| formula | space group | functional | calculated band-gap energy [eV] | expt. |
|---|---|---|---|---|
| C20H12N4NiS8 | P-1, no. 2 | hybrid DFT (HSE06) | 0.55 | - |
| Y4NpS5 | I4/mmm, no. 139 | hybrid DFT (HSE06) | 0.00 | - |
| K3Mn(CO3)(PO4) | P2_1/m, no. 11 | hybrid DFT (HSE06) | 5.11 | - |
| GdCrSO6 | P-31c, no. 163 | hybrid DFT (HSE06) | 4.61 | - |
| Cs4AmO4 | C2/m, no. 12 | hybrid DFT (HSE06) | 1.85 | - |
| BaLaIrO6 | P312, no. 149 | hybrid DFT (HSE06) | 0.42 | - |
| HgNi2S3 | P-3m1 | hybrid DFT (HSE06) | 0.00 | - |
| Sr2Zn7Ga | P-4m2, no. 115 | DFT (r2SCAN) | 0.00 | - |
| CsKPtP2 | Cmcm, no. 63 | hybrid DFT (HSE06) | 1.49 | - |
| C24H19NO5S | P1 | r2SCAN+rVV10 | 2.72 | - |
| yttrium oxide bromide | R-3m, no. 166 | r2SCAN+rVV10 | 4.04 | - |
| YGaTe3 | Ama2 | hybrid DFT (HSE06) | 1.04 | - |
| ZnVF5 | P2_1/c, no. 14 | hybrid DFT (HSE06) | 3.61 | - |
| Sr3Mg2Ag7 | R-3m, no. 166 | DFT (r2SCAN) | 0.00 | - |
| K2InNpCl6 | C2/m, no. 12 | hybrid DFT (HSE06) | 3.67 | - |
| hexagonal potassium silicofluoride | P6_3mc, no. 186 | DFT (r2SCAN) | 8.62 | K2SiF6 (Fm-3m): optical gap 9.6 eV (powder, 7.3 K, exciton peak in synchrotron VUV luminescence excitation spectrum) |